Calculated properties

Cu3Ag (#65) / rSCAN / density of electronic states g(E) within roughly 0.2 eV on either side of the Fermi level: 0.285 states/eV per atom / average vF: 10.51 10⁵ m/s
In2BNP2 (#8) / vdW-DF2 / density of electronic states g(E) within roughly 0.2 eV on either side of the Fermi level: 0.046 states/eV per atom
Sn4NiIr (#123), in the unit cell of CoNiSn4 / AM05 / density of electronic states g(E) within roughly 0.2 eV on either side of the Fermi level: 0.277 states/eV per atom
ZnCu4Er (#216), in the unit cell of ScCu4Zn / LDA / density of electronic states g(E) within roughly 0.2 eV on either side of the Fermi level: 3.023 states/eV per atom / near-EF spin polarization: -84.40 % / largest single-site spin moment (m_max): 2.510 μ_B
MoCo2Au2 (P-3m1) / LDA (VWN) / density of electronic states g(E) within roughly 0.2 eV on either side of the Fermi level: 1.141 states/eV per atom / near-EF spin polarization: -31.33 % / largest single-site spin moment (m_max): 1.162 μ_B
Ba2TaSnO6 (P4/mmm), -0.75% uniaxial strain along [110] / HSE06 / density of electronic states g(E) within roughly 0.2 eV on either side of the Fermi level: 0.076 states/eV per atom / total energy per atom referenced to zero strain: 0.565 meV/atom / uniaxial stress σ (positive in tension): -1.669 GPa
Zn2MgMo (#123), in the unit cell of MoAgZn2 / WC / density of electronic states g(E) within roughly 0.2 eV on either side of the Fermi level: 0.465 states/eV per atom / average vF: 5.744 10⁵ m/s
ZnRh4Ge2 (#123) / HSE06 / density of electronic states g(E) within roughly 0.2 eV on either side of the Fermi level: 0.261 states/eV per atom
Al3PtRhRu (#38), +3% (001) biaxial strain / HSE12 / density of electronic states g(E) within roughly 0.2 eV on either side of the Fermi level: 0.153 states/eV per atom / total energy per atom referenced to zero strain: 28.42 meV/atom / average in-plane stress (tensile positive): 10.67 GPa
InPd7 (#139), uniaxially strained by +1% along [100] / HSE06 / density of electronic states g(E) within roughly 0.2 eV on either side of the Fermi level: 0.776 states/eV per atom / total energy per atom referenced to zero strain: 0.145 meV/atom / uniaxial stress σ (positive in tension): 0.071 GPa
FeSr2O2F2 (#139), uniaxially strained by -1.2% along [110] / r2SCAN / density of electronic states g(E) within roughly 0.2 eV on either side of the Fermi level: 0.110 states/eV per atom / near-EF spin polarization: -51.51 % / largest single-site spin moment (m_max): 3.333 μ_B / total energy per atom referenced to zero strain: 1.278 meV/atom / uniaxial stress σ (positive in tension): -2.302 GPa
AlGa2Ti (#119), in the unit cell of ZrGa2Al / PBEsol+SOC / density of electronic states g(E) within roughly 0.2 eV on either side of the Fermi level: 0.400 states/eV per atom / average vF: 5.225 10⁵ m/s
Ru2WNbTa2 (#65) / PBEsol / density of electronic states g(E) within roughly 0.2 eV on either side of the Fermi level: 0.725 states/eV per atom / GH: 104.0 GPa / VRH Young's modulus: 276.1 GPa / unscreened plasma energy averaged over polarisation directions: 4.300 eV / product of resistivity and electron mean free path, averaged over directions: 12.63 10⁻¹⁶ Ω m² / νH: 0.328
ordered W0.5Mo0.5 (#67) / r2SCAN / density of electronic states g(E) within roughly 0.2 eV on either side of the Fermi level: 0.491 states/eV per atom / average vF: 7.652 10⁵ m/s
Heusler AlCo2Ti, (001) plane strained biaxially by +3.6%, remaining dimensions unchanged / r2SCAN / density of electronic states g(E) within roughly 0.2 eV on either side of the Fermi level: 0.321 states/eV per atom / average vF: 4.272 10⁵ m/s / near-EF spin polarization: 90.02 % / largest single-site spin moment (m_max): 0.906 μ_B / total energy per atom referenced to zero strain: 39.23 meV/atom / average in-plane stress (tensile positive): 13.03 GPa [measured: unstrained AlCo2Ti (Fm-3m): ordered moment = 0.35 μB (for Co)]
AlMn2Ge (#107) / PBEsol (remark: doubtful: the average over energy may be far from the value at the Fermi level itself, and can even change the other way) / density of electronic states g(E) within roughly 0.2 eV on either side of the Fermi level: 0.630 states/eV per atom
NiNb5 (#65), at 5 GPa / r2SCAN / density of electronic states g(E) within roughly 0.2 eV on either side of the Fermi level: 0.914 states/eV per atom
Ta2Se3 (#11), -2.4% (100) biaxial strain / r2SCAN+SOC / density of electronic states g(E) within roughly 0.2 eV on either side of the Fermi level: 0.335 states/eV per atom
RhZr2Mg (#99), at 1.5 GPa / LAK / density of electronic states g(E) within roughly 0.2 eV on either side of the Fermi level: 0.470 states/eV per atom / average vF: 4.086 10⁵ m/s
Mo4NbV (#164) / rev-vdW-DF2 (remark: doubtful) / density of electronic states g(E) within roughly 0.2 eV on either side of the Fermi level: 0.530 states/eV per atom
PbCdAg2Te4 (#121) / HSE06 / density of electronic states g(E) within roughly 0.2 eV on either side of the Fermi level: 0.040 states/eV per atom
Ti2TaIn (P4/mmm) / HSE06 / density of electronic states g(E) within roughly 0.2 eV on either side of the Fermi level: 0.601 states/eV per atom / average vF: 4.538 10⁵ m/s
Ni2V3 (#139), uniaxially strained by +1% along [001] / PBEsol / density of electronic states g(E) within roughly 0.2 eV on either side of the Fermi level: 0.901 states/eV per atom / total energy per atom referenced to zero strain: 1.108 meV/atom / uniaxial stress σ (positive in tension): 3.096 GPa
fluorite-type CoSi2 (Fm-3m) / SCAN / density of electronic states g(E) within roughly 0.2 eV on either side of the Fermi level: 0.322 states/eV per atom / average vF: 7.914 10⁵ m/s